Formula  Space group  System  measured  Theory  Result
Ni2GeSi  P21/m  Co substituting for Ni (site 1 of 2), 12.5% Co  -  PBEsol  lattice constant a 5.225 Å; lattice constant b 3.339 Å; lattice constant c 5.687 Å; mean distance from the doped site to its 10 nearest neighbours 2.501 Å; change in volume per atom -0.519 %
ordered In<sub>0.25</sub>Ga<sub>0.75</sub>P<sub>0.25</sub>As<sub>0.5</sub>Sb<sub>0.25</sub>  Pmm2  -  -  PBEsol  volume 24.7 Å³/atom
Hf3 N8 Si3  R3  -  -  PBEsol  volume 11.5 Å³/atom
KMo2AgC2  P-6m2  (11-20) surface, 6.2 Å film  -  PBEsol  work function 3.28 eV
ordered LiSe<sub>0.5</sub>S<sub>0.5</sub>  P6<sub>3</sub>mc  -  -  r2SCAN  hole mass (harmonic mean over directions) 0.804 m_e; energy of mixing from LiS and LiSe in the P63/mmc structure 14.80 meV/atom
Mo2 Se8 Ta1 W1  P3m1  neutral Se-site vacancy (V<sub>Se</sub>) (site 6 of 8), 36-atom cell  -  PBE+D3(BJ)  density of states within about 0.4 eV of the Fermi level 0.259 states/eV per atom
Ag1 Co1 Ge2 La1(100)  I-4m2  4.2 Å film  -  PBEsol  surface energy 1.17 J/m2
Cu1 Ta1(10-10)  R-3m  5.7 Å film  -  PBE  theoretical band gap 0.00 eV
anatase-type zirconium oxide(110)  I4<sub>1</sub>/amd  7.1 Å film  bulk ZrO2 (P21/c): band gap = 5.3 eV  revPBE  theoretical band gap 3.09 eV
TaVC2  P4/mmm  (110) surface, 6.5 Å film  -  PET-OMAD-S (machine-learned potential)  surface energy 1.48 J/m2
C1 Ge6 Si1  P3m1  Sn-for-Ge substitution (Sn<sub>Ge</sub>) (site 5 of 6), 1 in 24  -  MACE-MPA-0 (machine-learned potential)  substitution energy 0.54 eV
beta-TaNO(001)  P2<sub>1</sub>/c  5.1 Å film  -  HSE06@PBE  ionization energy 7.12 eV
Ir1 Ru1  C2/m  -  -  PBEsol  density 17.78 g/cm³; mean distance to the nearest neighbour 2.657 Å; lattice constant a 9.797 Å; lattice constant b 2.708 Å; lattice constant c 4.697 Å; β of the conventional cell 118.4 °
C2 Si1 Ti1(11-20)  P3m1  9.7 Å film  -  PBEsol  electron affinity 3.36 eV
L10 PdZn  P4/mmm  (101) surface, 13.3 Å film  -  PBE  work function 4.62 eV
Hf2 N8 Si3 Zr1  P1  neutral N-site vacancy (V<sub>N</sub>) (site 8 of 8), 28-atom cell  -  PBE  net spin moment of the cell 1 μB; largest spin moment on one atom 0.178 μB